Formula; Symmetry; Method; Result; experiment
U2SrO6; P3_112; r2SCAN meta-GGA; theoretical direct band gap 0.47 eV; -
K2NiC2O6; C2/m; DFT (PBE); "density ρ 2.44 g/cm³; ΔE vs. competing phases -43 meV/atom; E_coh 5.26 eV/atom"; -
Rb2SmScTe4; R-3m; DFT (PBEsol); formation enthalpy -1.30 eV/atom; -
VCrO3F; Amm2; PBE+U; total magnetic moment per atom 0.67 μ_B/atom; -
NiLa3Si3; Imm2; r2SCAN meta-GGA; formation enthalpy -0.77 eV/atom; -
AlHfPt2; P6_3/mmc; DFT (PBE); volume per atom 17.3 A^3/atom; -
Fe2Rb2O5; I2_13; r2SCAN+U; formation enthalpy -1.39 eV/atom; -
CdP2; I4_122; r2SCAN+rVV10; volume per atom 22.0 A^3/atom; CdP2 (Pna21): volume 23.07 Å³/atom (diffraction)